Calculated properties

Crystal, Symmetry, Case, Method, Average volume per atom [Å3/atom], lab value
Pt, "Fm-3m, cubic", -, SCAN, 14.8, volume 15.08 Å³/atom (diffraction)
WAl, "P3m1, trigonal", -, DFT (PBEsol), 15.6, -
Hf3Al4C6, "R-3m, rhombohedral", -0.75% (0001) biaxial strain, PET-OMat-S (machine-learned potential), 11.9, -
PdKF3, "Pm-3m, cubic", -, SevenNet-0 (machine-learned potential), 16.0, -
TiWNb3Ru5, Pm, -, DFT (r2SCAN), 15.3, -
BaAl2, P4/nmm, -, PET-OMAD-S (machine-learned potential), 28.0, -
Pt2Pd3Ge2Sn3, "P3m1, trigonal", pressurized to 2 GPa, optB88-vdW, 21.1, -
C14 HfAl2, P63/mmc, +0.8% biaxial strain in the (0001) plane, PET-MAD-S 1.6 (machine-learned potential), 17.2, -
Fe3Zr2Ge, "P63/mmc, hexagonal", -, DFT-LDA, 13.8, -
Se, "C2/m, monoclinic", -, PBE+D3, 22.6, Se (P21/c): volume 30.13 Å³/atom (diffraction)
γ-WO3, -, -, PET-OMAD-S (machine-learned potential), 13.8, volume 13.24 Å³/atom (diffraction)
ordered Sn0.5Si0.5O2, "R-3m, rhombohedral", pressurized to 8 GPa, DFT (PBE), 20.8, -
SbTaSe4, P-6m2, -2% biaxial strain in the (0001) plane, PBE+D3(BJ), 22.6, -
Cd4Mg2S3Se3, P3m1, -, DFT (r2SCAN), 26.3, -
Al6VY, "Cmmm, orthorhombic", "ordered, space group Amm2, 80% unlike pairs", DFT (PBEsol), 16.6, -
NbZrF6, "Fm-3m, cubic", -1% (111) biaxial strain, PW91, 18.2, -
GeSi5N8, I-4, +0.75% biaxial strain in the (100) plane, DFT (PBE), 10.1, -
ordered Hg0.5Zn0.5S, "R3m, rhombohedral", +1% (0001) biaxial strain, PBE+D3(BJ), 22.8, -
Ga4AlPAs4, R3m, +2% biaxial strain in the (0001) plane, SevenNet-0+D3(BJ) (machine-learned potential), 22.8, -
WTi2Ta3N6, "P3, trigonal", -, DFT (PBE), 11.1, -
BiSbSe2Te, R3m, +0.75% biaxial strain in the (0001) plane, DFT-LDA, 28.4, -
SnTi2ZrTe8, "C2/m, monoclinic", -, PBE+D3(BJ), 28.1, -
ScAgPBr, "R3m, rhombohedral", -, MACE-MPA-0 (machine-learned potential), 24.8, -
Cr3Si-type PtNb3, -, -3% (111) biaxial strain, DFT (PBEsol), 16.4, unstrained PtNb3 (Pm-3n): volume 17.13 Å³/atom (diffraction)